Simulation summary

At the r²SCAN+rVV10, corrected for spin-orbit coupling level, MnPb₂O₄ (space group P4̄2₁c) shows a calculated electronic band gap of 1.80 eV.
At the G₀W₀@r²SCAN level, Li2ZnSnSe4 (space group Pc) (on the r2SCAN structure) shows a calculated electronic band gap of 3.11 eV. As measured, it has a band gap of 2.0 eV (powder, diffuse reflectance).
At the RPBE level, NiSO₄·H₂O (space group C2/c) shows a calculated electronic band gap of 1.59 eV.
According to PBE0, tetragonal SrC2 (space group I4/mmm) has a calculated electronic band gap of 3.71 eV.
According to r²SCAN, CuTm₂BaO₅ (space group Pnma) (remark: 4f levels left out) has a calculated electronic band gap of 1.59 eV.
At the PBE0 level, GaSm₄SbS₉ (space group Aea2) (remark: 4f levels left out) shows a calculated electronic band gap of 3.77 eV. Experiment gives GaSm4SbS9 (Aea2) a band gap of 2.23 eV (orthorhombic).
According to revPBE+D3, rhombohedral Sb₂Te₃ has a calculated electronic band gap of 0.00 eV. Measurements on it find a band gap of 0.3 eV (tetradymite, 298 K).
At the PBEsol with ACBN0's U's level, rock-salt RbI (space group Fm-3m) (on the r2SCAN+rVV10 structure) shows a calculated electronic band gap of 5.87 eV. Experiment gives it a band gap of 6.37 eV.